Calculated properties

hexagonal close-packed Y | DFT (r2SCAN) (remark: without LO-TO splitting) | ω_max(Γ) 159 cm-1
orthorhombic TiMoVN₃ (Imm2) | PET-OMat-S (machine-learned potential) (remark: without LO-TO splitting) | ω_max(Γ) 603 cm-1
trigonal InGaP₂ (P3m1) | PET-MAD-S 1.6 (machine-learned potential) (remark: without LO-TO splitting) | ω_max(Γ) 353 cm-1 [experiment: InGaP2 (alloy, F-43m): highest zone-centre phonon 372 cm⁻¹ (infrared transmission)]
orthorhombic Fe₃Pt₄Ni₅ (Amm2) | PET-OMat-S (machine-learned potential) (remark: without LO-TO splitting) | ω_max(Γ) 240 cm-1
tetragonal GeSnS₄ (I4̄) | DFT (PBEsol) (remark: without LO-TO splitting) | ω_max(Γ) 384 cm-1
CdHg4S5 (I-4m2) | DFT (r2SCAN) (remark: without LO-TO splitting) | ω_max(Γ) 273 cm-1
tetragonal Pb₂BiTaO₆ (I4/m) | DFT (LDA) (remark: without LO-TO splitting) | ω_max(Γ) 783 cm-1
trigonal TiYO₃ (P3m1) | SevenNet-0 (machine-learned potential) (remark: doubtful: it relaxed to a cell whose proportions differ from the given one's by over 8%; without LO-TO splitting) | ω_max(Γ) 640 cm-1 [experiment: TiYO3 (Pnma): highest zone-centre phonon 650 cm⁻¹ (single crystal, 80 K, polarized Raman scattering)]